According to PBEsol, CuGe₂InO₆ (space group R3) has a DOS within ~0.4 eV of E_F of 0.668 states/eV per atom, an isotropic shear modulus μ (Hill approximation) of 86.45 GPa, a modulus of elasticity (Hill average) of 221.5 GPa, a C11 of 338.2 GPa, a C12 of 146.4 GPa and a C13 of 90.48 GPa.

According to LDA, CoCuS₂ (space group P2₁/m) has a ΔH_f of -0.43 eV atom⁻¹.

At the r2SCAN+rVV10 level, Pd4Pt2Ge3 (space group Amm2) (remark: doubtful: it includes the strain energy of another functional's geometry) shows a ΔH_f of -0.52 eV atom⁻¹.

According to r2SCAN+SOC, hcp Ni (space group P63/mmc) has a DOS within ~0.2 eV of E_F of 1.501 states/eV per atom, a maximum site-projected spin moment of 0.695 μB and a largest magnitude of the atomic orbital moment μ_L of 0.049 μB. Measurements on Ni (Fm-3m) find an ordered moment of 0.6 μB (for Ni, reduced to saturation at 0 K).

According to CHGNet 0.3.0 (machine-learned potential), CdIr₂Sn₂ (space group P3̄m1) (+3% equibiaxial strain in (0001)) has a strain energy E_s of 5.262 meV per atom and an average in-plane stress (tensile positive) of 1.357 GPa.

According to r2SCAN, ClH₂LuSe₂ (space group P2₁/m) has an effective mass of electrons of 0.64 m0.

According to r2SCAN, In₂Ti₃W (space group P4/mmm) has a bulk resistivity at room temperature of 93.5 μΩ-cm.

At the HSE06 level, PbHfO3 (space group R3m) shows a computed energy gap of 4.09 eV. In the lab, PbHfO3 (perovskite, Pbam) shows a band gap of 3.4 eV (optical measurement).